Task: estimate the HSE06 hybrid DFT result for SrPdBr6 [R-3, No. 148] (ε_[1-100] = +1%, uniaxial).
Answer: lattice constant a 6.810 Å, lattice constant c 18.82 Å, density 4.467 g/cm³, mean distance to the nearest neighbour 2.555 Å, shortest distance from Br to its first shell of neighbours 2.471 Å and longest distance from Br to its first shell of neighbours 2.472 Å

Q: What does DFT (PBEsol) give for NaAlAg2Cl6 [R3, No. 146] (external pressure of 6 GPa)?
A: The lattice constant a is 6.450 Å, the lattice constant c is 15.93 Å, the density is 4.152 g/cm³, the mean distance to the nearest neighbour is 2.345 Å and the mean distance from the Al site to its 6 nearest neighbours is 2.281 Å.

Task: estimate the DFT (PBEsol) result for Co6N [P-31m] (no spin).
Answer: lattice constant a 4.280 Å, lattice constant c 4.201 Å, density 9.160 g/cm³ and mean distance to the nearest neighbour 1.823 Å

Measurements on unstrained Pb3O4 (minium, P42/mbc) find a = 8.815, c = 6.565 Å. Measurements on unstrained Pb3O4 (minium, tetragonal, P42/mbc) find a density of 8.9 g/cm³.
Task: estimate the r2SCAN meta-GGA result for red lead [P42/mbc, No. 135] (ε_[110] = -1.2%, uniaxial).
Answer: lattice constant a 8.859 Å, lattice constant c 6.664 Å, density 8.708 g/cm³, mean distance to the nearest neighbour 2.193 Å, shortest distance from Pb to its first shell of neighbours 2.145 Å and longest distance from Pb to its first shell of neighbours 2.338 Å

Task: estimate the r²SCAN+D3(BJ) result for Ga7AlTe3Se5 [P3m1, No. 156] (+1.5% (0001) biaxial strain).
Answer: lattice constant a 3.935 Å, lattice constant c 32.53 Å, density 4.920 g/cm³, mean distance to the nearest neighbour 2.497 Å, shortest distance from Te to its first shell of neighbours 2.624 Å and longest distance from Te to its first shell of neighbours 2.627 Å

Task: estimate the r2SCAN meta-GGA result for In3As2Sb [P-3m1] (+1.2% uniaxial strain along [0001]).
Answer: lattice constant a 4.049 Å, lattice constant c 10.51 Å, density 6.856 g/cm³, mean distance to the nearest neighbour 2.862 Å, shortest distance from Sb to its first shell of neighbours 3.098 Å and longest distance from Sb to its first shell of neighbours 3.098 Å

Q: What does DFT (PBEsol) give for MgMnRu4Ga2 [P4/mmm, No. 123] (external pressure of 5 GPa)?
A: The lattice constant a is 4.185 Å, the lattice constant c is 5.987 Å, the density is 9.865 g/cm³, the mean distance to the nearest neighbour is 2.556 Å, the shortest distance from Mg to its first shell of neighbours is 2.607 Å and the longest distance from Mg to its first shell of neighbours is 2.607 Å.

Task: estimate the HSE06+D3 result for C10H8N2S2 [P21/c] (at 1.5 GPa).
Answer: lattice constant a 8.059 Å, lattice constant b 6.349 Å, lattice constant c 9.258 Å, density 1.680 g/cm³, mean distance to the nearest neighbour 1.235 Å and shortest distance from S to its first shell of neighbours 1.716 Å

Task: estimate the r2SCAN meta-GGA result for HfZr2Pd4As4 [Pm, No. 6] (ε_[001] = +1.5%, uniaxial).
Answer: lattice constant a 6.607 Å, lattice constant b 3.890 Å, lattice constant c 7.808 Å, density 8.989 g/cm³, mean distance to the nearest neighbour 2.577 Å and shortest distance from Hf to its first shell of neighbours 2.744 Å

Task: estimate the DFT (PBEsol) result for Ga2Al3BN6 [R3, No. 146].
Answer: lattice constant a 5.277 Å, lattice constant c 14.74 Å, density 4.418 g/cm³ and mean distance to the nearest neighbour 1.766 Å

Task: estimate the r2SCAN meta-GGA result for Pt3Se4 [R-3m, No. 166] (external pressure of 1 GPa).
Answer: lattice constant a 3.746 Å, lattice constant c 34.97 Å, density 10.56 g/cm³, mean distance to the nearest neighbour 2.474 Å and mean distance from the Se site to its 3 nearest neighbours 2.479 Å

In the lab, LaCrO3 (Pnma) shows a density of 6.65 g/cm³ (theoretical full density).
Task: estimate the r2SCAN meta-GGA result for lanthanum chromite [Imma, No. 74].
Answer: lattice constant a 5.468 Å, lattice constant b 7.735 Å, lattice constant c 5.536 Å, density 6.777 g/cm³ and mean distance to the nearest neighbour 2.056 Å

When unstrained CeN (Fm-3m) is measured, a = 5.022 Å (powder) and the density is 8.076 g/cm³ (X-ray).
Q: What does r2SCAN meta-GGA give for cerium nitride [Fm-3m, No. 225] (-1% (111) biaxial strain)?
A: The lattice constant a is 5.017 Å, the density is 8.110 g/cm³, the mean distance to the nearest neighbour is 2.508 Å, the shortest distance from N to its first shell of neighbours is 2.508 Å, the longest distance from N to its first shell of neighbours is 2.508 Å and the strain normal to the (111) plane is 0.846 %.

Q: What does DFT (PBEsol) give for LaNiRuGe2 [I-4m2, No. 119]?
A: The lattice constant a is 4.066 Å, the lattice constant c is 10.65 Å, the density is 8.375 g/cm³ and the mean distance to the nearest neighbour is 2.563 Å.

Measurements on Mg2PN3 (Cmc21) find a = 9.759, b = 5.635, c = 4.743 Å (diffraction, on the paper's own axes).
Q: What does HSE06 hybrid DFT give for wurtzite-derived Mg2PN3 (+1.2% (100) biaxial strain)?
A: The lattice constant a is 9.627 Å, the lattice constant b is 5.709 Å, the lattice constant c is 4.749 Å, the density is 3.095 g/cm³, the mean distance to the nearest neighbour is 1.776 Å and the shortest distance from N to its first shell of neighbours is 1.613 Å.

Task: estimate the r2SCAN meta-GGA result for Ge3Sn2SiN8 [Pm, No. 6].
Answer: lattice constant a 8.160 Å, lattice constant b 3.163 Å, lattice constant c 8.190 Å, density 5.304 g/cm³, mean distance to the nearest neighbour 1.834 Å and β of the conventional cell 118.1 °